## BaSrMgTeO6 [F-43m]
PBEsol results
formation energy per atom: -2.43 eV atom⁻¹

## hafnium silicate (HfSiO₄) [F4̄3m, No. 216]
GW (G₀W₀@PBE) results
calculated bandgap: 6.94 eV
experiment: HfSiO4 (amorphous): band gap 6.0 eV

## cubic BaTiO3 [Pm-3m], +1.6% biaxial strain in the (001) plane
GW (G₀W₀@PBEsol) results
calculated bandgap: 3.02 eV
experiment: unstrained BaTiO3 (Pm-3m): band gap 3.41 eV (thermal gap from high-temperature equilibrium conductivity (above 600 C), conductivity minimum vs PO2)

## PtZnSn8 [C222]
r2SCAN results
volume per atom: 24.7 A^3/atom

## YIn₂ScN₄ [P3m1, No. 156], ε_biax = +1.5% in the (112̄0) plane
MACE-MPA-0+D3(BJ) (machine-learned potential) results
volume per atom: 16.0 A^3/atom

## Heusler TiRu2Al [Fm-3m]
PBE results
near-Fermi-level density of states (DOS, window half-width ≈ 0.2 eV): 0.911 states/eV per atom
average electron speed at the Fermi level: 3.286 10⁵ m/s

## Zn₅CaO₆ [Cm, No. 8]
PBE results
formation energy per atom: -1.65 eV atom⁻¹

## germanium dioxide (GeO₂) [I4̄m2, No. 119]
MACE-MPA-0 (machine-learned potential) results
volume per atom: 17.9 A^3/atom
experiment: GeO2 (P42/mnm): volume 9.26 Å³/atom (diffraction)

## In₄La₃Cl [I4/mcm, No. 140], ε_biax = -3% in the (100) plane
PET-OMat-S (machine-learned potential) results
volume per atom: 27.3 A^3/atom

## NbTl₃Se₄ [I4̄3m, No. 217]
PBEsol results
volume per atom: 29.5 A^3/atom

## ordered In₀.₅Ga₀.₅N [P3m1, No. 156], ε_[11̄00] = -4.5%, uniaxial
r2SCAN results
remark: without LO-TO splitting
highest optical phonon frequency at Γ: 674 1/cm

## CuAg₃Co₂ [P2/m, No. 10]
LDA results
formation energy per atom: 0.41 eV atom⁻¹

## ordered AlSe₀.₅S₀.₅ [P6̄m2, No. 187]
PBE+D3(BJ) results
formation energy per atom: -0.78 eV atom⁻¹

## IrRh [P4/mmm], -2.25% biaxial strain in the (001) plane
r2SCAN results
volume per atom: 13.7 A^3/atom

## AlBNSb [P3m1, No. 156], using the AlBNAs cell parameters
rev-vdW-DF2 results
near-Fermi-level density of states (DOS, window half-width ≈ 0.2 eV): 0.297 states/eV per atom

## ordered ZnSe₀.₅Te₀.₅ [R3m, No. 160], ε_[0001] = -1%, uniaxial
Stillinger-Weber (force field) results
remark: without LO-TO splitting
highest optical phonon frequency at Γ: 315 1/cm